DFT results

Q: What does GLLB-SC give for tetragonal PbTiO<sub>3</sub> [P4mm, No. 99] (+3% strain applied along the [001] axis)?
A: The calculated band gap E<sub>g</sub> is 3.16 eV.

Task: estimate the GW (G0W0@PBE) result for tetragonal magnesium zinc oxide MgZnO<sub>2</sub> [P4/mmm, No. 123].
Answer: calculated band gap E<sub>g</sub> 2.87 eV
Experiment gives Mg0.5Zn0.5O (alloy) a band gap of 4.5 eV (film, metastable solid solution).

Task: estimate the GLLB-SC result for a sheet of SnGeSb4Te8 (remark: doubtful: the k-points may have missed a band edge, or a crossing of bands).
Answer: calculated band gap E<sub>g</sub> 0.45 eV

Q: What does r²SCAN give for tetragonal barium lead titanium oxide Ba<sub>4</sub>PbTi<sub>5</sub>O<sub>15</sub> [P4/mmm, No. 123]?
A: The calculated band gap E<sub>g</sub> is 2.21 eV.

Task: estimate the PBEsol0 result for hexagonal B1 Ba1 F2 In1 O3 [P-62c, No. 190].
Answer: calculated band gap E<sub>g</sub> 6.20 eV

Q: What does r²SCAN give for cubic intermetallic CoNiAl [F-43m, No. 216] (keeping the CoCuAl lattice)?
A: The calculated band gap E<sub>g</sub> is 0.00 eV.

Q: What does GGA-PBE give for tetragonal S1 Sn5 Te4 [I4/mmm, No. 139] (at 1.5 GPa)?
A: The calculated band gap E<sub>g</sub> is 0.00 eV.

Q: What does B3LYP give for trigonal As1 Hg1 N1 Si1 [P3m1, No. 156]?
A: The calculated band gap E<sub>g</sub> is 0.77 eV.

Task: estimate the HSE result for trigonal copper indium aluminum oxide Cu<sub>2</sub>InAlO<sub>4</sub> [P-3m1, No. 164] (+3% biaxial strain in (10-10), no Poisson relaxation).
Answer: calculated band gap E<sub>g</sub> 1.85 eV

Q: What does r²SCAN give for cubic intermetallic Mo<sub>3</sub>Ag [Pm-3n, No. 223]?
A: The calculated band gap E<sub>g</sub> is 0.00 eV.

Task: estimate the GGA-PBE result for rhombohedral Cd2 Se1 Te1 [R-3m, No. 166].
Answer: calculated band gap E<sub>g</sub> 0.00 eV

Task: estimate the GGA-PBEsol result for rhombohedral potassium lithium tantalum oxide KLiTa<sub>2</sub>O<sub>6</sub> [R3, No. 146].
Answer: calculated band gap E<sub>g</sub> 2.82 eV

Q: What does r²SCAN give for ZrSiO4 [Cmmm]?
A: The calculated band gap E<sub>g</sub> is 1.99 eV.
Measurements on ZrSiO4 (I41/amd) find a band gap of 7.1 eV (estimate from synchrotron-excited luminescence spectra).

Task: estimate the LDA result for 2H delafossite CuInO<sub>2</sub>.
Answer: calculated band gap E<sub>g</sub> 0.53 eV

Task: estimate the HSE06@PBE result for an atomically thin sheet of zirconium tin sulfide ZrSnS<sub>4</sub> (-1% in-plane biaxial strain).
Answer: calculated band gap E<sub>g</sub> 1.08 eV

Task: estimate the r²SCAN result for D1a MoNi<sub>4</sub> (under biaxial strain of +0.5% in the (001) plane).
Answer: calculated band gap E<sub>g</sub> 0.00 eV
Measurements on unstrained MoNi4 (I4/m) find a band gap of 0 eV (metallic, no gap).

Task: estimate the GLLB-SC result for hexagonal Ga2 S1 Se1 [P-6m2, No. 187] (under biaxial strain of -2.4% in the (0001) plane).
Answer: calculated band gap E<sub>g</sub> 2.67 eV

Task: estimate the GGA-PBE result for rutile GeO<sub>2</sub> (under biaxial strain of +1.5% in the (110) plane).
Answer: calculated band gap E<sub>g</sub> 0.88 eV
Experimentally, unstrained GeO2 (rutile, P42/mnm) has a band gap of 4.68 eV (10 K, optical absorption).

Q: What does WC give for ZrTa2C3 [C2/m] (C2/m order with 50% unlike pairs)?
A: The calculated band gap E<sub>g</sub> is 0.00 eV.

Q: What does HSE03 give for Nb4AsP3 [Cc] (Cc order with 50% unlike pairs) (remark: doubtful: the step to a band edge, which was taken from another method's bands, may not hold here)?
A: The calculated band gap E<sub>g</sub> is 0.00 eV.

Task: estimate the GGA-PBEsol result for Pb2TiMoO6 [Fm-3m].
Answer: calculated band gap E<sub>g</sub> 0.00 eV

Q: What does rVV10 give for tetragonal intermetallic Ti<sub>2</sub>PdZn [P4/mmm, No. 123]?
A: The calculated band gap E<sub>g</sub> is 0.00 eV.

Task: estimate the GGA-PBE result for rhombohedral Cu1 Sb1 Se2 [R-3m, No. 166].
Answer: calculated band gap E<sub>g</sub> 0.00 eV
When Cu1 Sb1 Se2 (phase not stated) is measured, the band gap is 1.1 eV (approximate).

Task: estimate the GGA-PBEsol result for monoclinic Co3 Ge1 Ni1 Si3 [Pm, No. 6] (keeping the Pt<sub>3</sub>NiGeSi<sub>3</sub> lattice).
Answer: calculated band gap E<sub>g</sub> 0.00 eV